1. tetragonal MgZn₂S₂Se (I-4m2): DFT (PBE) mean atomic volume 22.2 Å^3/atom
2. orthorhombic zirconium titanium silicide (ZrTiSi₂) (Pmn2₁): PET-OMat-S (machine-learned potential) mean atomic volume 16.4 Å^3/atom
3. defect chalcopyrite CdAl₂Te₄: PET-OMat-S+D3(BJ) (machine-learned potential) mean atomic volume 31.7 Å^3/atom
4. monoclinic Al₃PAs₂ (Cm): DFT (PBE) mean atomic volume 22.6 Å^3/atom
5. monoclinic Zn₄Se₂STe (Pm): r2SCAN+D3(BJ) mean atomic volume 22.7 Å^3/atom
6. orthorhombic vanadium tantalum oxide (VTaO₄) (Cmmm): PET-OMat-S (machine-learned potential) mean atomic volume 11.5 Å^3/atom
7. hexagonal intermetallic Mn₃Pt (P6₃/mmc): r2SCAN meta-GGA mean atomic volume 11.6 Å^3/atom [experiment: Mn3Pt (Pm-3m): volume = 14.08 Å³/atom (diffraction)]
8. orthorhombic zirconium titanium silicide (ZrTiSi₄) (Amm2): DFT-LDA mean atomic volume 14.9 Å^3/atom